rhombohedral AuK3SSe (R3c, No. 161) by WC => me* 0.44 mₑ
Er2PdAg (P4/mmm) by DFT (r2SCAN) => density of states within about 0.2 eV of the Fermi energy 2.105 states/eV per atom, spin polarisation near the Fermi level -69.99 %, maximum site-projected spin moment 2.832 μ_B
rhombohedral Br6GaIn2Na (R-3, No. 148) by hybrid DFT (HSE06) => me* 0.78 mₑ
trigonal Al2NP (P3m1, No. 156), at 2.5 GPa by DFT-PBEsol (remark: without LO-TO splitting) => highest Γ-point phonon frequency 655 1/cm
orthorhombic ruthenium diboride (Pmmn, No. 59) by hybrid DFT (HSE06) => calculated Eg 0.00 eV [measured: band gap = 0 eV (orthorhombic layered, puckered boron honeycomb, metallic, no gap)]
monoclinic BaLa3N3O3Sr2 (Cm, No. 8) by DFT (r2SCAN) (remark: doubtful) => me* 0.73 mₑ
monoclinic CsInO4RbSc (P2/m, No. 10) by DFT-PBEsol => me* 0.35 mₑ
rhombohedral N2NaNb (R-3m, No. 166) by DFT-PBEsol => theoretical density 5.077 g cm⁻³, mean NN distance 2.197 Å, a-axis lattice constant 3.108 Å, cell parameter along the c axis 16.89 Å, avg. NN distance at the Nb site (6 neighbors) 2.099 Å [measured: a = 3.144, c = 16.942 Å (single crystal, single-crystal diffraction)]